Computed values

Crystal	Symmetry	System	Functional	Volume [Å³/atom]	measured
TaZn3	Pm-3m, No. 221	-	DFT-LDA	13.9	-
B3As2Sb	Imm2	-	PET-OMat-S (machine-learned potential)	15.4	-
Ag4SeS3	Pm	-	PET-OMat-S (machine-learned potential)	20.8	-
GaAl3Sb3As	Pmm2, No. 25	-1.5% biaxial strain in the (100) plane	DFT (PBEsol)	26.9	-
B20 cobalt monogermanide	-	-	HISS	11.6	-
Ca2PdAu	Fm-3m	-	OFR2	22.0	-
ScZrRhCu	F-43m	-	PET-OMAD-S (machine-learned potential)	16.8	-
IrSnSe4	C2/m, No. 12	+0.8% biaxial strain in the (100) plane	vdW-DF-cx	23.6	-
body-centered tetragonal zinc oxide	-	+1.6% uniaxial strain along [001]	r2SCAN meta-GGA	12.4	unstrained ZnO (P63mc): volume 11.90 Å³/atom (293 K, diffraction)
ordered In0.5Ga0.5Te	P3m1, No. 156	-1.2% biaxial strain in the (0001) plane	HSE06+D3(BJ)	30.6	-
ReRu2	P6_3/mmc, No. 194	-	r2SCAN meta-GGA	13.9	-
K5AuI3Br	Cm	-	r2SCAN meta-GGA	41.4	-
ordered ZnS0.25Te0.75	P3m1, No. 156	-	DFT (PBEsol)	25.7	-
Cs4TeSeS4	Cm, No. 8	-	r2SCAN meta-GGA	36.6	-
Pb2Sn2SSe3	Pmm2, No. 25	-	PET-OMat-S (machine-learned potential)	28.4	-
Y3GaSe2	Immm, No. 71	+2% biaxial strain in the (001) plane	HSE03	25.2	-